Relaxed structures from a DFT study of interstitial Ti in As2Se3 (P21/c)

They can include metastable forms and reference structures, such as a clean host or a free molecule. Learned potentials proposed many of the starting structures, and made any amorphous part.

A periodic cell (As24Se36Ti, charge +3, net moment 1 μB), relaxed in DD-RSH-CAM:
61
Lattice="0 9.9959 0 0.1042 0 12.0943 12.9675 0 0.0064" pbc="T T T"
Ti 2.278 9.912 0.013
As 8.11 6.819 0.138
As 12.449 6.76 0.143
As 3.699 6.879 0.188
Se 8.758 8.853 1.186
Se 0.181 8.783 1.303
Se 4.189 8.942 1.254
Se 2.031 2.121 1.448
Se 10.58 1.994 1.47
Se 6.236 2.054 1.452
Se 6.526 6.017 1.832
Se 10.932 5.972 1.848
Se 2.277 5.858 1.857
As 10.272 8.053 2.852
As 1.718 7.88 2.999
As 0.409 2.918 3.223
As 9.22 3.007 3.193
As 4.889 3.062 3.214
As 6.525 7.918 3.209
Se 12.912 0.793 4.215
Se 8.627 0.931 4.233
Se 4.301 0.962 4.199
Se 8.768 7.003 4.494
Se 0.246 6.927 4.636
Se 4.848 7.041 4.655
Se 10.876 3.738 4.804
Se 1.976 3.764 4.819
Se 6.466 3.824 4.865
As 2.733 1.751 5.848
As 11.403 1.688 5.896
As 7.103 1.792 5.913
As 1.625 8.207 6.186
As 10.211 8.238 6.223
As 6.028 8.364 6.333
Se 2.429 6.201 7.199
Se 10.781 6.151 7.219
Se 6.553 6.273 7.342
Se 4.102 3.014 7.431
Se 12.797 2.924 7.483
Se 8.515 2.968 7.525
Se 13.011 8.975 7.85
Se 4.393 9.189 7.894
Se 8.775 9.066 7.952
As 12.414 6.871 8.841
As 3.959 7.04 8.836
As 8.178 6.973 8.981
As 2.645 2.093 9.092
As 7.154 1.943 9.229
As 11.466 1.902 9.204
Se 6.444 4.003 10.249
Se 2.124 4.149 10.195
Se 11.011 3.972 10.288
Se 2.269 7.825 10.557
Se 11.164 7.936 10.635
Se 4.238 1.217 10.742
Se 6.82 8.03 10.673
Se 8.714 1.201 10.893
Se 13.061 1.175 10.995
As 9.365 3.222 11.942
As 0.662 3.297 11.914
As 4.939 3.213 11.955

A periodic cell (As24Se36Ti, charge +1, net moment 3 μB), relaxed in DD-RSH-CAM:
61
Lattice="0 9.9959 0 0.1042 0 12.0943 12.9675 0 0.0064" pbc="T T T"
Ti 2.165 0.001 0.024
As 3.748 6.606 0.195
As 12.471 6.73 0.182
As 8.047 6.754 0.196
Se 4.4 8.781 1.086
Se 8.729 8.79 1.214
Se 0.169 8.815 1.369
Se 10.573 2.012 1.497
Se 6.235 2.108 1.477
Se 2.056 2.227 1.494
Se 2.276 5.885 1.924
Se 6.452 6.031 1.889
Se 10.957 5.961 1.886
As 10.277 8.046 2.892
As 5.918 8.133 2.909
As 1.761 8.03 2.994
As 0.449 2.981 3.238
As 9.207 3.029 3.221
As 4.884 3.103 3.231
Se 12.931 0.842 4.197
Se 8.599 0.941 4.23
Se 4.282 0.986 4.193
Se 8.906 7.024 4.596
Se 4.587 7.099 4.627
Se 0.342 7.031 4.664
Se 1.998 3.793 4.877
Se 6.465 3.837 4.888
Se 10.821 3.758 4.866
As 11.408 1.694 5.906
As 2.721 1.751 5.872
As 7.087 1.791 5.924
As 10.312 8.19 6.218
As 5.99 8.292 6.236
As 1.707 8.251 6.266
Se 10.943 6.148 7.255
Se 2.431 6.209 7.26
Se 6.566 6.227 7.279
Se 12.805 2.893 7.515
Se 4.09 2.97 7.474
Se 8.494 2.953 7.548
Se 0.143 9.008 7.946
Se 8.797 9.03 7.914
Se 4.473 9.153 7.945
As 8.188 6.943 8.922
As 12.518 6.889 8.916
As 3.981 7.016 8.901
As 2.666 1.973 9.141
As 11.48 1.852 9.234
As 7.123 1.934 9.253
Se 2.152 4.116 10.214
Se 10.936 3.95 10.256
Se 6.454 4.023 10.258
Se 2.373 7.776 10.643
Se 6.829 7.963 10.649
Se 11.159 7.877 10.667
Se 4.257 1.186 10.767
Se 8.671 1.186 10.929
Se 13.004 1.216 11.055
As 0.678 3.393 11.941
As 9.349 3.22 11.954
As 4.933 3.265 11.961

A periodic cell (As24Se36Ti), relaxed in DD-RSH-CAM:
61
Lattice="0 9.9959 0 0.1042 0 12.0943 12.9675 0 0.0064" pbc="T T T"
As 3.769 6.777 0.134
As 8.017 6.744 0.162
As 12.284 6.77 0.157
Se 4.362 8.82 1.187
Se 8.643 8.781 1.22
Se 12.97 8.817 1.162
Se 6.279 1.945 1.476
Se 1.9 1.974 1.459
Se 10.611 2.069 1.471
Se 6.382 5.902 1.769
Se 2.215 5.966 1.812
Se 10.822 5.954 1.889
As 5.94 7.997 2.828
As 1.615 8.077 2.774
As 10.116 7.993 2.971
As 4.893 2.948 3.18
As 0.567 3.099 3.151
As 9.272 3.172 3.166
Se 4.298 0.88 4.24
Se 12.816 1.063 4.196
Se 8.82 1.083 4.287
Se 8.586 6.871 4.452
Se 0.242 7.05 4.508
Se 4.556 7.059 4.608
Se 10.882 4.118 4.668
Se 2.167 3.799 4.811
Se 6.438 3.778 4.819
As 2.747 1.76 5.886
As 7.182 1.804 5.921
As 11.358 2.068 5.857
As 1.602 8.182 6.13
As 10.93 9.141 6.146
As 5.926 8.292 6.171
Ti 9.147 7.358 6.845
Se 2.192 6.179 7.242
Se 6.74 6.184 7.157
Se 11.014 5.867 7.285
Se 4.144 2.931 7.499
Se 12.922 2.956 7.523
Se 8.416 3.127 7.544
Se 9.26 9.572 7.746
Se 12.795 8.936 7.758
Se 4.429 9.007 7.905
As 3.785 6.919 8.895
As 12.374 6.808 8.97
As 8.149 6.541 9.062
As 2.772 1.914 9.219
As 11.45 2.039 9.207
As 7.102 2.022 9.267
Se 2.225 3.997 10.262
Se 10.851 4.102 10.284
Se 6.429 4.049 10.352
Se 6.909 7.968 10.547
Se 2.439 7.93 10.605
Se 10.972 7.883 10.606
Se 4.326 1.086 10.857
Se 8.683 1.217 10.893
Se 12.961 1.168 10.863
As 0.657 3.182 11.932
As 4.932 3.09 11.988
As 9.333 3.246 11.959

A periodic cell (As24Se36Ti, charge -1, net moment 1 μB), relaxed in DD-RSH-CAM:
61
Lattice="0 9.9959 0 0.1042 0 12.0943 12.9675 0 0.0064" pbc="T T T"
As 7.986 6.735 0.146
As 3.778 6.785 0.129
As 12.291 6.768 0.118
Se 0.012 8.807 1.147
Se 4.356 8.816 1.202
Se 8.648 8.77 1.19
Se 1.889 1.986 1.469
Se 6.28 1.959 1.482
Se 10.624 2.064 1.49
Se 2.224 5.947 1.806
Se 6.352 5.89 1.767
Se 10.845 5.929 1.85
As 5.948 7.985 2.84
As 1.615 8.052 2.77
As 10.11 7.963 2.943
As 4.898 2.956 3.195
As 0.546 3.111 3.158
As 9.292 3.194 3.18
Se 4.305 0.878 4.242
Se 12.797 1.063 4.189
Se 8.841 1.09 4.286
Se 8.56 6.882 4.384
Se 0.24 7.04 4.509
Se 4.561 7.055 4.612
Se 10.889 4.139 4.687
Se 2.15 3.798 4.821
Se 6.443 3.768 4.832
As 2.743 1.749 5.879
As 7.224 1.791 5.942
As 11.337 2.035 5.857
As 1.585 8.203 6.123
As 5.959 8.257 6.187
As 10.931 9.171 6.163
Ti 9.127 7.364 6.81
Se 2.195 6.207 7.243
Se 6.706 6.152 7.205
Se 11.021 5.81 7.339
Se 4.126 2.928 7.499
Se 12.934 2.879 7.525
Se 8.415 3.181 7.543
Se 9.217 9.651 7.721
Se 12.789 8.959 7.756
Se 4.452 9.016 7.904
As 12.39 6.807 8.937
As 3.802 6.932 8.892
As 8.167 6.566 9.068
As 2.767 1.913 9.232
As 11.431 2.023 9.21
As 7.128 2.049 9.264
Se 2.207 4 10.262
Se 10.858 4.098 10.301
Se 6.446 4.069 10.36
Se 2.455 7.947 10.601
Se 6.857 7.942 10.556
Se 10.976 7.885 10.585
Se 4.333 1.096 10.865
Se 8.697 1.228 10.89
Se 12.948 1.165 10.873
As 0.644 3.181 11.936
As 4.941 3.104 11.988
As 9.355 3.249 11.977

A periodic cell (As24Se36Ti, charge -2), relaxed in DD-RSH-CAM with forces of up to 0.12 eV/Å left:
61
Lattice="0 9.9959 0 0.1042 0 12.0943 12.9675 0 0.0064" pbc="T T T"
As 8.077 6.867 0.141
As 12.538 6.657 0.206
As 4.045 6.764 0.176
Se 0.259 8.68 1.24
Se 8.853 8.897 1.248
Se 4.4 8.997 1.314
Se 1.86 1.997 1.517
Se 10.508 2.026 1.489
Se 6.401 2.059 1.516
Se 2.506 5.827 1.837
Se 10.93 5.896 1.843
Se 6.585 6.111 1.883
As 10.384 8.01 2.849
As 1.872 7.897 2.871
As 6.006 8.23 2.878
As 4.873 3.064 3.073
As 9.131 2.986 3.221
As 0.454 2.958 3.253
Se 4.294 0.962 4.133
Se 12.794 0.856 4.227
Se 8.563 0.913 4.261
Se 0.476 6.86 4.585
Se 8.995 7.022 4.569
Se 4.688 7.082 4.578
Se 6.353 3.817 4.842
Se 2.02 3.696 4.923
Se 10.694 3.748 4.911
As 2.802 1.65 5.88
As 11.276 1.682 5.917
As 6.985 1.776 5.895
As 1.887 8.016 6.237
As 10.425 8.137 6.196
As 5.976 8.347 6.204
Se 6.683 6.302 7.243
Se 2.557 5.992 7.311
Se 10.976 6.095 7.289
Se 4.079 2.825 7.622
Se 12.703 2.771 7.581
Se 8.178 2.98 7.616
Se 4.378 9.136 7.79
Se 8.915 9.127 7.799
Se 0.307 8.862 7.887
As 12.628 6.794 8.896
As 8.22 7.095 8.913
As 4.123 6.894 8.953
As 6.859 1.614 9.115
As 2.671 1.657 9.223
As 11.274 1.845 9.297
Se 1.885 3.776 10.134
Se 10.772 3.97 10.26
Se 7.004 4.782 10.545
As 4.399 4.56 10.577
Se 2.614 7.733 10.647
Se 11.296 7.818 10.639
Se 6.902 8.214 10.634
Se 12.777 1.01 10.988
Se 4.094 1.098 11.032
Se 8.301 1.275 11.021
Ti 5.926 2.733 11.241
As 0.493 3.052 12.005
As 9.192 3.338 11.992

A periodic cell (As24Se36Ti, charge +2), relaxed in DD-RSH-CAM:
61
Lattice="0 9.9959 0 0.1042 0 12.0943 12.9675 0 0.0064" pbc="T T T"
Ti 2.099 0.051 0.034
As 3.768 6.684 0.18
As 8.07 6.742 0.197
As 12.502 6.703 0.192
Se 4.368 8.815 1.071
Se 8.754 8.773 1.219
Se 0.214 8.789 1.322
Se 6.208 2.038 1.483
Se 10.57 1.998 1.506
Se 1.982 2.236 1.454
Se 2.336 5.888 1.945
Se 6.431 6.036 1.864
Se 10.998 5.958 1.91
As 10.294 8.038 2.905
As 5.949 8.134 2.892
As 1.808 7.983 2.991
As 0.406 3.004 3.247
As 9.184 3.024 3.211
As 4.867 3.075 3.234
Se 8.566 0.929 4.203
Se 12.919 0.858 4.189
Se 4.239 0.977 4.204
Se 8.918 7.017 4.605
Se 4.624 7.117 4.624
Se 0.364 7.043 4.661
Se 10.765 3.738 4.888
Se 1.976 3.806 4.875
Se 6.442 3.819 4.888
As 11.376 1.657 5.882
As 2.695 1.772 5.882
As 7.08 1.768 5.916
As 10.335 8.17 6.23
As 6.025 8.315 6.243
As 1.726 8.278 6.268
Se 10.994 6.131 7.265
Se 2.463 6.242 7.258
Se 6.556 6.234 7.276
Se 8.507 2.909 7.544
Se 12.756 2.868 7.503
Se 4.08 3.005 7.481
Se 8.828 8.996 7.932
Se 4.507 9.179 7.934
Se 0.161 9.019 7.953
As 8.201 6.907 8.916
As 12.565 6.895 8.918
As 4.007 7.055 8.9
As 11.448 1.814 9.223
As 7.132 1.892 9.249
As 2.623 2.095 9.152
Se 10.919 3.904 10.245
Se 2.07 4.183 10.2
Se 6.472 3.98 10.25
Se 6.862 7.943 10.645
Se 2.396 7.874 10.664
Se 11.203 7.867 10.681
Se 4.211 1.241 10.812
Se 8.669 1.136 10.932
Se 13.035 1.232 11.068
As 0.595 3.413 11.938
As 4.967 3.246 11.971
As 9.335 3.175 11.952

A periodic cell (As24Se36Ti, charge +2, net moment 2 μB), relaxed in DD-RSH-CAM:
61
Lattice="0 9.9959 0 0.1042 0 12.0943 12.9675 0 0.0064" pbc="T T T"
Ti 2.16 0.017 0.026
As 3.811 6.688 0.195
As 8.078 6.743 0.195
As 12.461 6.764 0.195
Se 4.458 8.809 1.094
Se 8.74 8.784 1.216
Se 0.141 8.794 1.352
Se 10.564 2.006 1.497
Se 6.209 2.053 1.477
Se 1.986 2.244 1.492
Se 2.33 5.907 1.931
Se 6.479 6.004 1.882
Se 10.965 5.972 1.904
As 10.269 8.047 2.911
As 5.976 8.099 2.916
As 1.766 7.977 2.989
As 9.188 3.028 3.21
As 4.865 3.084 3.23
As 0.396 3.015 3.261
Se 8.58 0.934 4.205
Se 12.915 0.867 4.205
Se 4.24 0.982 4.194
Se 8.905 7.014 4.612
Se 4.612 7.096 4.628
Se 0.349 7.028 4.674
Se 10.786 3.747 4.876
Se 1.974 3.808 4.883
Se 6.446 3.811 4.886
As 11.377 1.676 5.9
As 2.698 1.768 5.878
As 7.086 1.764 5.918
As 10.315 8.189 6.228
As 6.021 8.299 6.234
As 1.725 8.262 6.272
Se 2.461 6.22 7.254
Se 6.567 6.224 7.274
Se 10.982 6.151 7.261
Se 8.505 2.927 7.536
Se 12.765 2.895 7.51
Se 4.087 2.998 7.469
Se 8.811 9.009 7.935
Se 4.505 9.152 7.931
Se 0.169 9.022 7.954
As 8.198 6.914 8.92
As 12.545 6.908 8.922
As 4.034 7.013 8.878
As 2.663 2.057 9.149
As 7.139 1.905 9.244
As 11.416 1.877 9.222
Se 6.481 3.996 10.245
Se 2.092 4.126 10.204
Se 10.887 3.968 10.252
Se 2.436 7.806 10.636
Se 6.854 7.944 10.65
Se 11.181 7.921 10.671
Se 4.273 1.222 10.787
Se 8.674 1.155 10.931
Se 12.944 1.198 11.048
As 4.962 3.244 11.95
As 0.601 3.334 11.926
As 9.322 3.198 11.956

A periodic cell (As24Se36Ti, charge +1, net moment 1 μB), relaxed in DD-RSH-CAM with forces of up to 0.11 eV/Å left:
61
Lattice="0 9.9959 0 0.1042 0 12.0943 12.9675 0 0.0064" pbc="T T T"
Ti 2.046 0.178 0.125
As 12.579 6.426 0.167
As 3.712 6.73 0.188
As 8.078 6.7 0.175
Se 4.38 8.846 1.087
Se 8.82 8.711 1.187
Se 2.07 2.396 1.413
Se 0.292 8.995 1.417
Se 10.606 1.963 1.519
Se 6.199 2.075 1.49
Se 6.423 6.021 1.843
Se 11.006 5.795 1.88
Se 2.268 5.978 1.948
As 10.393 7.941 2.831
As 5.943 8.116 2.881
As 1.813 8.112 3.006
As 0.503 2.994 3.192
As 9.207 3.006 3.222
As 4.845 3.064 3.27
Se 8.577 0.916 4.219
Se 12.941 0.867 4.173
Se 4.295 0.967 4.289
Se 8.953 7.004 4.541
Se 0.366 7.074 4.642
Se 4.623 7.102 4.617
Se 10.772 3.742 4.889
Se 2.024 3.816 4.865
Se 6.465 3.819 4.891
As 11.439 1.675 5.879
As 2.675 1.781 5.906
As 7.094 1.778 5.928
As 10.344 8.147 6.192
As 6.004 8.305 6.239
As 1.691 8.291 6.267
Se 10.937 6.083 7.196
Se 6.489 6.239 7.314
Se 2.498 6.271 7.257
Se 12.827 2.85 7.51
Se 8.516 2.924 7.562
Se 3.996 3.011 7.552
Se 8.812 8.985 7.884
Se 4.5 9.231 7.925
Se 0.117 8.956 7.965
As 12.529 6.79 8.858
As 8.202 6.91 8.902
As 3.999 7.116 8.914
As 11.575 1.656 9.23
As 2.495 2.127 9.223
As 7.159 1.903 9.272
Se 1.861 4.275 10.157
Se 11.087 3.829 10.273
Se 6.5 3.995 10.273
Se 6.887 7.955 10.645
Se 11.178 7.57 10.661
Se 2.358 7.96 10.686
Se 4.154 1.328 10.827
Se 8.729 1.147 10.928
Se 12.956 1.071 11.086
As 0.244 3.684 11.828
As 9.406 3.164 11.973
As 4.962 3.306 11.994

A periodic cell (As24Se36Ti, charge -1, atomic moments summing to 0.7 μB), relaxed in r2SCAN+rVV10 with forces of up to 0.11 eV/Å left:
61
Lattice="0 9.9959 0 0.1042 0 12.0943 12.9675 0 0.0064" pbc="T T T"
As 8.008 6.787 0.119
As 12.439 6.735 0.156
As 3.839 6.988 0.189
Se 0.065 8.799 1.202
Se 8.77 8.801 1.213
Se 4.351 9.105 1.319
Se 1.977 2.028 1.511
Se 10.656 2.042 1.484
Se 6.618 1.834 1.65
Se 10.894 5.877 1.842
Se 6.416 6.063 1.809
Se 2.362 6.008 1.875
As 10.3 7.977 2.869
As 1.667 8.091 2.879
As 5.932 8.19 2.871
As 5.056 2.953 3.092
As 0.562 3.048 3.243
As 9.229 2.977 3.228
Se 4.343 0.928 4.257
Se 8.794 0.881 4.336
Se 12.948 0.923 4.251
Se 8.895 6.944 4.569
Se 0.299 6.976 4.581
Se 4.57 7.047 4.565
Se 6.518 3.814 4.84
Se 10.821 3.842 4.87
Se 2.168 3.852 4.856
As 2.836 1.812 5.917
As 7.153 1.782 5.938
As 11.399 1.793 5.939
As 10.359 8.103 6.158
As 1.68 8.19 6.189
As 5.964 8.24 6.174
Se 6.629 6.204 7.244
Se 10.976 6.079 7.282
Se 2.341 6.156 7.266
Se 4.244 2.938 7.574
Se 8.416 2.988 7.636
Se 12.857 2.982 7.555
Se 8.864 9.082 7.801
Se 0.122 9.033 7.876
Se 4.462 9.095 7.872
As 12.542 6.92 8.919
As 3.873 7 8.94
As 8.193 7.029 8.892
As 7.081 1.526 9.093
As 2.796 1.822 9.209
As 11.476 1.947 9.247
Se 2.362 3.98 10.307
Se 10.861 4.053 10.265
Se 6.188 4.619 10.44
Se 2.357 7.905 10.605
Se 11.131 7.938 10.637
Se 6.858 8.151 10.609
Se 4.23 0.855 10.837
Se 13.05 1.175 10.926
Se 8.548 1.163 10.956
Ti 6.109 2.348 11.338
As 4.426 4.132 11.95
As 0.685 3.208 12.006
As 9.341 3.276 11.988
